Calculated properties

crystal & symmetry & functional & remark & result & experimental value \\
\hline
MnFeB₈ & P2/m, #10 & r2SCAN & - & bulk modulus 283 GPa & - \\
Na₂MgZrSeS₃ & Pm, #6 & PBEsol & - & formation energy -1.42 eV/atom & - \\
orthorhombic germanium monosulfide & - & r²SCAN+rVV10 & - & harmonic mean of the directional hole effective masses 1.024 m_e & hole mass 2.44 m_e (orthorhombic layered, along c, 77 K, ARPES) \\
CaGeAs₂O₈ & C2/m, #12 & r2SCAN & doubtful & harmonic mean of the directional hole effective masses 1.943 m_e & - \\
Pt₅InAl₄ & P4/mmm, #123 & PET-OMAD-S (machine-learned potential) & doubtful: the cell is unstable against strain in DFT & G_VRH 17.00 GPa; Young's modulus (Voigt–Reuss–Hill average) 49.28 GPa; stiffness matrix element C11 177.3 GPa; stiffness matrix element C12 167.0 GPa; stiffness matrix element C13 134.4 GPa; stiffness matrix element C33 237.8 GPa & - \\
MgAu₅Sn & P4/mmm, #123 & HSEsol & without LO-TO splitting & maximum zone-center phonon frequency (no LO-TO splitting) 229 cm^-1 & - \\
ZrNb₂WC₄ & C2/m, #12 & r2SCAN & - & lattice parameter a 10.55 Å; b 3.178 Å; lattice parameter c 5.519 Å; D_calc 9.281 g/cc; average nearest-neighbour interatomic distance 2.217 Å; angle β between the conventional lattice vectors a and c 100.1 ° & - \\
GaAl4BP6 & Cm & MACE-MPA-0 (machine-learned potential) & - & Debye characteristic temperature from elastic data 482.7 K & - \\